Simulation summary

## YInAlN3 (space group #156)
WC results
hole effective mass (harmonic mean over directions): 0.717 m_0

## gallium(II) sulfide (GaS) (space group #186)
r2SCAN+rVV10 results
calculated direct band gap: 2.222 eV
observed: GaS (P63/mmc): smallest direct gap 2.92 eV (modulated reflectance at room temperature)

## high-temperature hexagonal cesium copper trichloride (space group #194)
PET-OMat-S (machine-learned potential) results
heat of formation: -1.27 eV/atom

## CdHg2SeTe2 (space group #156)
Stillinger-Weber (force field) results
lowest optical phonon frequency at Γ (imaginary shown as negative): 36.66 cm⁻¹

## InAl2N3 (space group #156)
RPBE results
calculated direct band gap: 1.201 eV

## wurtzite ZnO (space group P63mc)
DFT (PBEsol) results
cell volume per atom: 11.8 Å³ per atom
observed: volume 11.90 Å³/atom (298 K, diffraction)

## HfZr (space group P-3m1)
optB86b-vdW results
electronic density of states near the Fermi level (within about 0.2 eV): 0.912 states/eV per atom
mean Fermi speed: 3.262 10⁵ m/s

## ordered HgS0.2Te0.8 (space group #160)
Stillinger-Weber (force field) results
remark: without LO-TO splitting
maximum zone-center phonon frequency (no LO-TO splitting): 312 cm⁻¹

## Ta3Nb2VN6 (space group Pm), -3% biaxial strain in the (100) plane
DFT (PBE) results
electronic density of states near the Fermi level (within about 0.4 eV): 0.120 states/eV per atom
energy difference ΔE with respect to the unstrained lattice: 44.24 meV per atom
mean in-plane stress σ∥ (positive = tensile): -23.15 GPa

## Ti2CN (space group R-3m), -2.4% uniaxial strain along [1-100]
PET-OMat-S (machine-learned potential) results
cell volume per atom: 9.8 Å³ per atom

## ordered CuIn0.5Ga0.5O2 (space group #164)
MACE-MPA-0+D3(BJ) (machine-learned potential) results
lowest optical phonon frequency at Γ (imaginary shown as negative): 41.99 cm⁻¹

## Ni8As6BiSb (space group #42), uniaxially strained by -1.5% along [001]
DFT (PBE) results
maximum distance from Sb to its first-shell neighbors: 2.553 angstrom
⟨ε⊥⟩: 0.553 %

## rock-salt PbTe (space group Fm-3m), +1.2% uniaxial strain along [001]
r2SCAN meta-GGA results
remark: without LO-TO splitting
maximum zone-center phonon frequency (no LO-TO splitting): 30 cm⁻¹
observed: unstrained PbTe (rocksalt, Fm-3m): highest zone-centre phonon 31.46 cm⁻¹ (296 K, inelastic neutron scattering)

## InSbTe3, isolated sheet, +3% in-plane biaxial strain
DFT (PBEsol) results
remark: doubtful
work function Φ: 5.14 eV

## PdNi3Ge4 (space group #6)
DFT (PBEsol) results
minimum distance from Ge to its nearest neighbors: 2.301 angstrom
maximum distance from Ge to its first-shell neighbors: 2.813 angstrom

## Y2CoZn4Pb4 (space group #25)
DFT (PBE) results
lattice parameter along the a axis: 4.438 angstrom
unit-cell parameter b: 4.553 angstrom
lattice parameter c: 12.20 angstrom
mass density: 8.941 g cm⁻³
⟨dNN⟩: 2.890 angstrom
minimum distance from Pb to its nearest neighbors: 2.715 angstrom

## Ba2LaNbO6 (space group #225), same cell size and shape as Ba2LuNbO6
DFT (PBE) results
calculated direct band gap: 3.137 eV

## PtNi3Al4 (space group #6)
SCAN results
electronic density of states near the Fermi level (within about 0.2 eV): 0.340 states/eV per atom

## InGaAl2S5O (space group P1), +3% biaxial strain in the (001) plane
DFT (PBEsol) results
energy difference ΔE with respect to the unstrained lattice: 14.29 meV per atom
mean in-plane stress σ∥ (positive = tensile): 3.909 GPa

## ordered K0.5Na0.5GaTe2 (space group #97), uniaxially strained by +2% along [110]
MACE-MPA-0 (machine-learned potential) results
energy difference ΔE with respect to the unstrained lattice: 0.887 meV per atom
applied uniaxial stress (σ > 0 for tension): 0.435 GPa

## Mg2PbBr6, isolated sheet
HSE06@PBE results
calculated direct band gap: 4.590 eV

## tantala (Ta2O5) (space group #65), -0.5% (001) biaxial strain
rev-vdW-DF2 results
calculated Eg: 2.16 eV
observed: unstrained Ta2O5 (phase not stated): band gap 4.2 eV (300 K)

## w-BN (space group P63mc), +1.6% biaxial strain in the (10-10) plane
DFT (PBEsol) results
remark: without LO-TO splitting
maximum zone-center phonon frequency (no LO-TO splitting): 1096 cm⁻¹
observed: unstrained BN (hexagonal, AA' stacking, P63/mmc): highest zone-centre phonon 1367 cm⁻¹ (infrared spectroscopy)

## lithium gallate (LiGaO2) (space group #194)
DFT-LDA results
heat of formation: -2.13 eV/atom

## ScCuTi2O6 (space group #121)
r2SCAN meta-GGA results
lattice parameter along the a axis: 5.242 angstrom
lattice parameter c: 7.652 angstrom
mass density: 4.742 g cm⁻³
⟨dNN⟩: 2.005 angstrom

## WC-type hafnium nitride
DFT (PBE) results
cell volume per atom: 12.0 Å³ per atom
observed: HfN (Fm-3m): volume 11.53 Å³/atom (diffraction)

## silver antimony selenide (AgSbSe2) (space group #123), uniaxially strained by +1.5% along [110]
r2SCAN meta-GGA results
electronic density of states near the Fermi level (within about 0.2 eV): 0.273 states/eV per atom
mean Fermi speed: 4.034 10⁵ m/s
energy difference ΔE with respect to the unstrained lattice: 1.611 meV per atom
applied uniaxial stress (σ > 0 for tension): 1.402 GPa

## ordered MgS0.5Te0.5 (space group #156), -1.2% (11-20) biaxial strain
PET-OMAD-S (machine-learned potential) results
cell volume per atom: 27.2 Å³ per atom

## Pb2SiSe4 (space group #14)
DFT (PBE) results
cell volume per atom: 31.1 Å³ per atom
observed: volume 27.97 Å³/atom (diffraction)

## GaAlO3 (space group #8), +0.5% (001) biaxial strain
DFT (PBE) results
lattice parameter along the a axis: 12.25 angstrom
unit-cell parameter b: 3.026 angstrom
lattice parameter c: 5.779 angstrom
mass density: 4.624 g cm⁻³
⟨dNN⟩: 1.845 angstrom
minimum distance from O to its nearest neighbors: 1.791 angstrom

## PbAl2ZrO6 (space group #123)
DFT (PBEsol) results
lattice parameter along the a axis: 3.688 angstrom
lattice parameter c: 7.452 angstrom
mass density: 7.345 g cm⁻³
⟨dNN⟩: 1.985 angstrom

## pyrite-type CdSe2 (space group #205), +1% (001) biaxial strain
DFT (PBE) results
CBM effective mass: 0.43 m_0